First-principles data

Within HSE06, Fe3Al (triiron aluminide) (space group Fm-3m) is found to have a volume of 13 Å³/atom. In experiments on Ta (Im-3m), the volume is 18.01 Å³/atom (diffraction). α-tantalum was studied in revTPSS, where its volume equals 18 Å³/atom.